First-principles data

AuCl6FeTl2 in I4/mmm; r2SCAN+U+rVV10; volume: 25.2 Å³/atom
Bi4MnSe7 in C2/m; r2SCAN+rVV10; largest atomic moment: 4.34 μB; magnetisation: 0.00 T; lead of parallel spins over the best other order: -16 meV per magnetic atom
ordered W0.5Mo0.5O3 in Pca21; r2SCAN+U; volume: 13.5 Å³/atom
Ba2Ni5As7 in P-4m2; r2SCAN meta-GGA; density: 6.38 g/cm³; cohesive energy: 3.94 eV/atom; states at Fermi level: 0.58 per eV per atom
O6Sr2TaY in I4/m; PBEsol, harmonic; lowest optical phonon at Γ (negative if imaginary) by PBEsol: -97 cm⁻¹; highest phonon at Γ without the LO shift by PBEsol: 811 cm⁻¹; lowest phonon among the waves that double the cell (negative if imaginary) by PBEsol: -74 cm⁻¹; most imaginary phonon (negative, or 0 if there is none) by PBEsol: -97 cm⁻¹; top of the phonon spectrum by PBEsol: 811 cm⁻¹
BiSeI in Pnma; HSE06 hybrid DFT; theoretical band gap: 2.09 eV [measured: band gap 1.29 eV (powder, diffuse reflectance)]
BeO6P2 in I-42m; r2SCAN meta-GGA; magnetic moment: 0.00 μB/atom
Ba2Na3O12Os2 in Pmm2; r2SCAN meta-GGA; volume: 14.9 Å³/atom
AgTe4YZn2 in P3m1; r2SCAN+rVV10; volume: 29.7 Å³/atom
Co3NbRh4 in P4/mmm; r2SCAN meta-GGA; largest atomic moment: 2.32 μB; magnetisation: 0.87 T; size of the spin polarisation at Fermi level: 47 %; lead of parallel spins over the best other order: 15.1 meV per magnetic atom
α-LiMgP; HSE06 hybrid DFT; theoretical band gap: 2.16 eV [measured: optical gap 2.43 eV (taken as a direct gap, at an unstated temperature)]
BeDyIr2Si in P4/nmm; DFT (PBE); volume: 15.8 Å³/atom
ThZnSbN in P4/nmm; r2SCAN meta-GGA; formation energy: -1.18 eV/atom
CeLa2O5 in Pnma; r2SCAN meta-GGA; formation energy: -3.63 eV/atom
HHfN in F-43m; r2SCANh; theoretical least direct gap: 3.29 eV; density: 10.59 g/cm³; energy above competing phases: -64 meV/atom
F4Ir in Fdd2; DFT (PBE); formation energy: -1.37 eV/atom
CaH4O6 in C2/m; r2SCAN meta-GGA; formation energy: -0.93 eV/atom
Ag2LaTe4Y in P-3m1; r2SCAN+rVV10; formation energy: -1.10 eV/atom
Ag3F8 in P-1; r2SCAN meta-GGA; density: 4.77 g/cm³; cohesive energy: 2.63 eV/atom
Sr2CoRuO6 in P-1; r2SCAN meta-GGA; magnetic moment: 0.00 μB/atom
Ge2Li6Zn in P3m1; r2SCAN meta-GGA; shear modulus: 37.4 GPa; Young's modulus: 85 GPa
CsNaH2 in I-42d; r2SCAN meta-GGA; shear modulus: 4 GPa; Young's modulus: 11 GPa
Ta2VO6 in P42/mnm; r2SCAN+U; largest atomic moment: 2.15 μB; magnetisation: 0.00 T; lead of parallel spins over the best other order: -10 meV per magnetic atom
AlBCu2S4 in Pc; r2SCAN+rVV10; theoretical band gap: 2.35 eV